- Sc2CrSbO8 (Cmmm, No. 65), Ca substituting for Sc, 1 in 8: r²SCAN lattice constant a 6.536 Å, lattice constant b 6.783 Å, lattice constant c 6.194 Å, mean distance from the doped site to its 6 nearest neighbours 2.240 Å, change in volume per atom 1.814 %
- Ag6CdBi17S30 (Cm, No. 8): r²SCAN lattice constant a 13.46 Å, lattice constant b 12.06 Å, lattice constant c 16.53 Å
- HfSi2 (C2/c), Na substituting for Si (next to 4 Hf and 4 Si), 1 in 20: r²SCAN lattice constant a 3.697 Å, lattice constant b 14.52 Å, lattice constant c 3.667 Å, mean distance from the doped site to its 8 nearest neighbours 2.804 Å, change in volume per atom 1.361 %
- CaYCu2Ga4 (Amm2): r²SCAN lattice constant a 6.580 Å, lattice constant b 4.270 Å, lattice constant c 10.09 Å, density 6.266 g/cm³, mean distance to the nearest neighbour 2.654 Å, shortest distance between two atoms 2.548 Å
- CaRh2GaGe (I4mm, No. 107): r²SCAN lattice constant a 4.194 Å, lattice constant c 10.23 Å
- Ni6SnTe2 (I4mm, No. 107): r²SCAN lattice constant a 3.766 Å, lattice constant c 19.18 Å, density 8.865 g/cm³, mean distance to the nearest neighbour 2.526 Å, shortest distance between two atoms 2.471 Å
- Ca3GaN (Pm-3m, No. 221): r²SCAN lattice constant a 4.851 Å
- KCd4P3 (R-3m): r²SCAN lattice constant a 4.367 Å, lattice constant c 35.66 Å; vs measured: a = 4.353, c = 35.381 Å (200 K, diffraction)
- PdAuSn4 (P4/mmm, No. 123), Sb substituting for Sn, 1 in 16: r²SCAN lattice constant a 4.666 Å, lattice constant c 6.631 Å, mean distance from the doped site to its 10 nearest neighbours 3.148 Å, change in volume per atom 0.328 %
- Nb4W2C5 (C2, No. 5): r²SCAN lattice constant a 5.406 Å, lattice constant b 9.497 Å, lattice constant c 5.380 Å
- Ag3Cu2 (P4/nmm): r²SCAN lattice constant a 2.867 Å, lattice constant c 18.18 Å, density 10.01 g/cm³, mean distance to the nearest neighbour 2.670 Å, shortest distance between two atoms 2.461 Å
- Ca2NF (Fd-3m, No. 227): HSE06 lattice constant a 9.966 Å, density 3.037 g/cm³, mean distance to the nearest neighbour 2.441 Å, shortest distance between two atoms 2.386 Å
- In4P2AsSb (Cm, No. 8): r²SCAN lattice constant a 28.35 Å, lattice constant b 4.325 Å, lattice constant c 7.490 Å
- Ca4PAsBr2 (P2/m, No. 10): r²SCAN lattice constant a 7.404 Å, lattice constant b 4.274 Å, lattice constant c 7.456 Å
- V2MoCr (Fm-3m, No. 225), Hf substituting for Mo, 1 in 8: r²SCAN lattice constant a 5.989 Å, mean distance from the doped site to its 8 nearest neighbours 2.671 Å, change in volume per atom 1.289 %
- In3Ga5Sb8 (Pmm2, No. 25): r²SCAN lattice constant a 4.475 Å, lattice constant b 8.951 Å, lattice constant c 12.46 Å